Computed values

## calcium zinc oxysulfide (space group P6<sub>3</sub>mc, No. 186), under uniaxial strain of +0.75% in the [11-20] direction
LDA+U results
calculated band gap: 2.7 eV
expt.: unstrained CaZnOS (hexagonal, P63mc): band gap = 3.7 eV

## CdSiPAs (space group I2<sub>1</sub>2<sub>1</sub>2<sub>1</sub>, No. 24), at the lattice parameters of MgSiPAs
GGA-PBEsol results
calculated band gap: 0.9 eV

## silver tantalate (space group C2/m, No. 12), (010) in-plane biaxial strain of +0.8%
HISS results
calculated band gap: 3.9 eV

## MgHg<sub>3</sub>TeSe<sub>3</sub> (space group Cm, No. 8)
DFT-LDA results
calculated band gap: 0.0 eV

## indium gallium nitride (In<sub>2</sub>GaN<sub>3</sub>) (space group P-3m1, No. 164), under uniaxial strain of -1.5% in the [0001] direction
GGA-PBEsol results
calculated band gap: 0.4 eV

## Al5P2As3 (space group C2)
GGA-PBEsol results
calculated band gap: 1.3 eV

## LaY3Pd4O10 (space group Pm), +1.2% biaxial strain in the (001) plane
PBE0 results
calculated band gap: 3.6 eV

## HfSeH2 (space group R3m)
HSE results
calculated band gap: 1.1 eV

## ZnHgSn<sub>2</sub>P<sub>3</sub>Sb (space group P1, No. 1)
PBE0 results
calculated band gap: 1.2 eV

## scandium gallium aluminum nitride (Sc<sub>2</sub>GaAlN<sub>4</sub>) (space group I-4, No. 82), (001) in-plane biaxial strain of +1.6%
WC results
calculated band gap: 2.7 eV

## Cu<sub>2</sub>ZnGeTe<sub>4</sub> (space group I-42m, No. 121)
HSE results
calculated band gap: 0.4 eV

## magnesium vanadium silicide (MgVSi) (space group P4/nmm, No. 129), at 4 GPa
HSE12s+SOC results
calculated band gap: 0.0 eV

## intermetallic WMoCuPt (space group Pmmm, No. 47)
DFT-LDA results
calculated band gap: 0.0 eV

## CdSnPSb (space group I2<sub>1</sub>2<sub>1</sub>2<sub>1</sub>, No. 24)
mBJ results
calculated band gap: 0.4 eV

## spinel In<sub>5</sub>AgS<sub>8</sub>
HISS results
calculated band gap: 1.6 eV
expt.: In5AgS8 (alloy, Fd-3m): band gap = 1.84 eV (ellipsometry)

## intermetallic MnGa (space group P2<sub>1</sub>3, No. 198)
PBEsol+DMFT results
calculated band gap: 0.0 eV

## CdHg<sub>4</sub>S<sub>2</sub>Se<sub>3</sub> (space group R3m, No. 160)
HSE results
calculated band gap: 0.2 eV

## potassium lutetium sulfide (space group R-3m, No. 166)
WC results
calculated band gap: 2.0 eV
expt.: optical gap = 4.03 eV (at room temperature, by photoluminescence excitation, on Eu-doped single-crystalline platelets)

## InGa<sub>3</sub>PAs<sub>3</sub> (space group Amm2, No. 38)
GGA-PBEsol results
remark: doubtful: the gap is so narrow that the bands may be crossed or inverted
calculated band gap: 0.0 eV

## strontium cobalt gold carbide (Sr<sub>2</sub>CoAuC) (space group P4/mmm, No. 123)
HSE results
calculated band gap: 0.0 eV

## magnesium orthogermanate (space group Fd-3m, No. 227), under uniaxial strain of +3% in the [001] direction, other dimensions fixed
GGA-PBEsol results
calculated band gap: 3.0 eV
expt.: Mg2GeO4 (spinel, Fd-3m): optical gap = 5.1 eV (film, spectroscopic ellipsometry)

## Si<sub>3</sub>Ge (space group C2/m, No. 12)
HSE results
calculated band gap: 0.8 eV

## YNi4Al (space group Cmmm)
HSE results
calculated band gap: 0.0 eV

## Sr3PbSe4 (space group P4/mmm), +1% biaxial strain in the (001) plane, other dimensions held
TASK results
calculated band gap: 2.3 eV

## W2P (space group I4/mcm)
HSE results
calculated band gap: 0.0 eV

## V3SnN (space group Pm-3m)
HSE results
calculated band gap: 0.0 eV

## Pt3S2O2Te2 (space group Cm)
HSE results
remark: doubtful: it relaxed to a cell whose proportions differ from the given one's by over 8%
calculated band gap: 0.6 eV

## Sn<sub>2</sub>PbSiO<sub>8</sub> (space group Imm2, No. 44)
r²SCAN results
calculated band gap: 1.2 eV

## GaAl<sub>2</sub>B<sub>2</sub>P<sub>5</sub> (space group Imm2, No. 44), at the lattice parameters of GaAl<sub>2</sub>B<sub>2</sub>As<sub>5</sub>
GGA-PBEsol results
calculated band gap: 0.6 eV

## Y5Sc3O4 (space group C2)
HSE12 results
calculated band gap: 0.0 eV

## indium aluminum sulfide (InAl<sub>3</sub>S<sub>4</sub>) (space group P6<sub>3</sub>mc, No. 186)
TASK results
calculated band gap: 2.2 eV

## wurtzite MgSe (space group P63mc), -1% biaxial strain in the (0001) plane
GW (G₀W₀@r2SCAN) results
calculated band gap: 4.6 eV
expt.: unstrained MgSe (zinc blende, F-43m): band gap = 4.05 eV (300 K)